DFT (r2SCAN) gives HgCd2O3 (R-3m) a crystal density of 8.68 g cm⁻³, an E_hull (compound itself excluded from the hull) of 7 meV per atom and an E_coh of 2.83 eV per atom. DFT (r2SCAN) predicts that the (110) surface plane of Ba3SrSb2O9 (P-1) has an E_surf of 1.02 J/m2. DFT (r2SCAN) gives the (100) surface plane of Dy2Pd2Ge3 (Cmcm) (remark: on (100), next to Dy and Pd) a H2 dissociation barrier relative to the adsorbed molecule at the r2SCAN level of 0.14 eV, an E_TS(H2 dissociation, r²SCAN) of -0.04 eV and a DFT-r2SCAN energy of side-by-side H2 dissociation products of -0.25 eV. r2SCAN+rVV10 predicts that the (210) surface plane of A15 Nb3Ir has an E_surf of 3.13 J/m2. DFT (r2SCAN) gives Zr3SnO7 (P21/m) a magnetization M of 0.00 μB per atom. r2SCAN+rVV10 gives monoclinic lanthanum tantalate a m_e* of 1.19 m_e. r2SCAN+rVV10 predicts that the (210) surface plane of cadmium arsenate (P21/c) has an E_surf of 0.76 J/m2. r2SCAN+rVV10 predicts that Pr4HgSe3 (I4/mmm) has an elongation of the Wulff shape of 1.02, an ECS flatness of 1, a ⟨γ⟩_Wulff of 0.81 J/m2 and an E_f of a 5 nm nanoparticle of -1.566 eV per atom. r2SCAN+rVV10 gives Tl6CdBr8 (Fm-3m) a crystal density of 5.85 g cm⁻³, an E_hull (compound itself excluded from the hull) of 54 meV per atom and an E_coh of 2.75 eV per atom. G0W0@r2SCAN (with r2SCAN's spin-orbit coupling added) predicts that CsAg2AuTe2 (C2/m) has a theoretical lowest direct energy gap at the G0W0 level including spin–orbit interaction of 1.08 eV and a theoretical ΔE_g (direct minus fundamental, SOC-corrected G0W0) of 0.00 eV. DFT (r2SCAN) predicts that cadmium disulfate (P21/c) has a magnetization M of 0.00 μB per atom. RPBE predicts that the (110) surface plane of ZrCoGa2 (I4mm) has a RPBE molecular adsorption energy of N2 of -0.53 eV. G0W0 with the Bethe-Salpeter equation (from r2SCAN) gives NaLuS2 (R-3m) (remark: estimated for the indirect exciton, with the direct one at 4.57 eV) a theoretical G0W0+BSE optical gap of 3.52 eV. a search for surface states (r2SCAN) gives monoclinic strontium orthosilicate (face: (0 0 1), atoms: as cut) a theoretical part of the energy gap E_g taken up by surface states of 2.65 eV, a theoretical extension of filled surface states into the gap from the valence band edge of 0.47 eV and a theoretical extension of empty surface states into the gap from the conduction band edge of 2.18 eV. r2SCAN+U gives scheelite-type europium(II) molybdate a volume per atom of 13.7 Å³ per atom. DFT (r2SCAN) predicts that Co4Zn (I4/m) has a crystal density of 8.89 g cm⁻³, an E_hull (compound itself excluded from the hull) of 63 meV per atom, an E_coh of 4.04 eV per atom and a N(E_F) of 0.62 per eV per atom. DD-r2SCANH with spin-orbit coupling predicts that CuInSnS4 (I-4) has a theoretical electronic band gap of 1.93 eV. Experimentally, CuInSnS4 (I-4) has a band gap of 1.4 eV (nanostructure, UV-vis absorption). DFT (r2SCAN) gives Gd2NiRh (Pmc21) a modulus of rigidity of 25 GPa and a Young's modulus of 69 GPa. DFT (r2SCAN) predicts that In2TeS4 (I4/m) has a crystal density of 4.31 g cm⁻³, an E_hull (compound itself excluded from the hull) of 47 meV per atom and an E_coh of 3.20 eV per atom. a fit to the RPA's screening (on r2SCAN's bands) predicts that Mg6SiO8 (Fm-3m) has a range-separation parameter of the model dielectric function of 1.47 Å⁻¹. a hydrogen-like model (on r2SCAN's band mass) gives C in an interstitial position in YTa3N6 (P21/m) (remark: a hydrogen-like estimate) a donor CTL below the CB minimum of 0.00 eV. py-sc-fermi, on r2SCAN+rVV10's energies with HSE06's band edges gives spinel cadmium indate a log10 of the dissolved n-type dopant concentration (atoms/cm³) of 19.1. r2SCAN, without spin-orbit coupling, over all directions predicts that Ga3SiCN3 (Pmn21) has a m_e* of 0.28 m_e. DFT (r2SCAN) gives Nd2PtO4 (I4/mmm) (remark: 4f moments left out) a magnetization M of 0.00 μB per atom.